As measured, NiWO4 (P2/c) has an ordered moment of 2.25 μB (for Ni, by neutron diffraction, on a single crystal). Within SCAN, wolframite-type nickel tungstate (ferromagnetic order) is found to have a largest single-site spin moment (m_max) of 1.674 μB. Within LDA, Y6InGaN8 (space group C2/m, no. 12) is found to have a hole conductivity effective mass (directional harmonic mean) of 0.640 m₀. Within PBEsol, ScVMo2 (space group P2/m, no. 10) is found to have a shortest center-to-vertex distance in the V coordination polyhedron of 2.622 angstrom and a first-shell V bond distance (max.) of 3.186 angstrom. Within MACE-MPA-0 (machine-learned potential), Co2AgAu (space group P-6m2) is found to have an atomic volume of 14.8 A^3/atom. Within LDA, ordered GeS0.5Se0.5 (space group Pmn2_1, no. 31) (ε_biax = +1.6% in the (010) plane) is found to have a hole conductivity effective mass (directional harmonic mean) of 0.399 m₀. MnFeNi6 (space group P4/mmm, no. 123) (uniaxially strained by +2.4% along [001]) was studied in PBE, where its magnetic moment equals 1.23 μB/atom. As measured, SnO2 (P42/mnm) has a formation enthalpy of -590 kJ/mol. fluorite-type SnO2 (space group Fm-3m) was studied in LAK, where its formation energy equals -1.70 eV per atom. Experiment gives unstrained InPS4 (I-4) a refractive index of 2.3963 (at 546 nm, in the basal plane). Within PBE, InPS4 (space group I-4, no. 82) (uniaxial [100] strain of +3%, laterally clamped) is found to have a lowest q = 0 optical phonon frequency ν_opt (minus sign if imaginary) of 72.84 1/cm, a direction-averaged optical dielectric constant of 5.229 and a long-wavelength refractive index n∞ averaged over polarisation directions of 2.287. Within PBE, MoSi2C3 (space group Imm2) is found to have a calculated band gap of 0.00 eV. Within revPBE, Ti2VMn2Zn3 (space group Amm2, no. 38) (+3% biaxial strain in (001), no Poisson relaxation) (remark: doubtful) is found to have a calculated band gap of 0.00 eV. Within PBEsol, Mg2AsCl (space group P3m1, no. 156) is found to have a compression modulus of 46 GPa. Within PBE, Ca2RuSnO6 (space group P4/mmm) (on the lattice of Pb2RuSnO6) is found to have a DOS within ~0.2 eV of EF of 0.279 states/eV per atom. Within PBEsol, CdZn2O3 (space group Cm, no. 8) (ε_biax = +1.2% in the (001) plane) is found to have an E_strain of 1.995 meV atom⁻¹ and a mean in-plane stress σ∥ (positive = tensile) of 2.147 GPa. A 2D slab of ZrSnSe4 (+1.2% in-plane biaxial strain) was studied in PBEsol, where its E_vac − EF equals 5.92 eV. Within PBEsol, MnFePd6 (space group Fm-3m, no. 225) is found to have an atomic volume of 14.2 A^3/atom. In2GaAl3P6 (space group P-4m2, no. 115) (-3% biaxial strain in (110), no Poisson relaxation) was studied in PBE (remark: doubtful), where its conduction-band effective mass equals 0.34 m₀.